{"formula": "C3 N7 Sr1 Y1 Zr8", "sg": "P2/m", "xc": "PBEsol", "volume [Å³/atom]": 12.7}
{"formula": "Ga2 Sb1 Y2", "sg": "R-3m", "xc": "r²SCAN", "volume [Å³/atom]": 24.4}
{"formula": "Al1 Be1 Ni3 Si5", "sg": "P3m1", "xc": "r²SCAN", "volume [Å³/atom]": 12.8}
{"formula": "S6 Ta3 Ti1", "sg": "P6322", "xc": "r²SCAN+rVV10", "volume [Å³/atom]": 17.8}
{"formula": "Os1 Pd1 Re3 Ti5", "sg": "Pm", "xc": "r²SCAN", "volume [Å³/atom]": 15.0}
{"formula": "In1 La1 Pb5", "sg": "Cm", "xc": "r²SCAN", "volume [Å³/atom]": 30.2}
{"formula": "Lu1 Na1 O2", "sg": "R-3m", "xc": "r²SCAN", "volume [Å³/atom]": 13.1}
{"formula": "ScWC2", "sg": "P63/mmc", "xc": "r²SCAN", "volume [Å³/atom]": 11.1}
{"formula": "2H-NbS2", "xc": "r²SCAN", "volume [Å³/atom]": 20.5}
{"formula": "Hf2NiRuSb2", "sg": "I-42d", "xc": "r²SCAN", "volume [Å³/atom]": 19.7}
{"formula": "P1 Ru2 Tb1", "sg": "Pnma", "xc": "r²SCAN", "volume [Å³/atom]": 16.0}
{"formula": "Hf2 K1 N3", "sg": "P-3m1", "xc": "r²SCAN", "volume [Å³/atom]": 13.8}
{"formula": "Hf1 S3 Zr1", "sg": "C2/m", "xc": "r²SCAN", "volume [Å³/atom]": 20.2}
{"formula": "B2 O6 Pb1 Zn1", "sg": "P21/c", "xc": "r²SCAN+rVV10", "volume [Å³/atom]": 10.1}
{"formula": "ordered V2W0.5Mo1.5O11", "sg": "Cc", "xc": "r²SCAN", "volume [Å³/atom]": 13.1}
{"formula": "wurtzite GaP", "sg": "P63mc", "xc": "r²SCAN", "volume [Å³/atom]": 20.3, "lab value": "GaP (F-43m): volume 20.24 Å³/atom (diffraction)"}
{"formula": "La4 O10", "sg": "C2/m", "xc": "r²SCAN", "volume [Å³/atom]": 16.7}
{"formula": "Ni3 Sc1", "sg": "Cmcm", "xc": "r²SCAN", "volume [Å³/atom]": 12.8}
{"formula": "Sc2 Se1", "sg": "P4/nmm", "xc": "r²SCAN", "volume [Å³/atom]": 19.6}
{"formula": "Hg1 K2 Te1", "sg": "Fm-3m", "xc": "r²SCAN+rVV10", "volume [Å³/atom]": 34.4}
{"formula": "Al4 Ca2 Ni1 Si2", "sg": "I4/mmm", "xc": "r²SCAN", "volume [Å³/atom]": 18.6}
{"formula": "chalcopyrite GaSb0.5As0.5", "xc": "r²SCAN+rVV10", "volume [Å³/atom]": 25.3}
{"formula": "B3 Re4 V1", "sg": "I4/mcm", "xc": "PBEsol", "volume [Å³/atom]": 10.8}
{"formula": "Ba3 Ge1 K1 Se3", "sg": "I-43m", "xc": "r²SCAN", "volume [Å³/atom]": 36.3}
{"formula": "Ga6 Mn1 Ta1", "sg": "P4/mmm", "xc": "r²SCAN", "volume [Å³/atom]": 15.3}
{"formula": "Ge13 Rh4 Tm3", "sg": "Pm-3n", "xc": "r²SCAN", "volume [Å³/atom]": 17.7}
{"formula": "N-wollastonite (YSiO2N)", "sg": "C2/c", "xc": "r²SCAN", "volume [Å³/atom]": 12.9, "lab value": "YSiO2N (Cmcm): volume 12.95 Å³/atom (diffraction)"}
{"formula": "Al1 Ir1 Sr1", "sg": "P4/nmm", "xc": "r²SCAN+rVV10", "volume [Å³/atom]": 24.4}
{"formula": "S6 Sc1 Tb3", "sg": "Ia-3", "xc": "r²SCAN", "volume [Å³/atom]": 24.7}
{"formula": "Cu1 Ni1 O2", "sg": "I41/amd", "xc": "r²SCAN", "volume [Å³/atom]": 9.3}
{"formula": "Hf5 Te6", "sg": "P-3m1", "xc": "r²SCAN+rVV10", "volume [Å³/atom]": 24.9}
{"formula": "W7PoO24", "sg": "P-1", "xc": "r²SCAN+U", "volume [Å³/atom]": 13.1}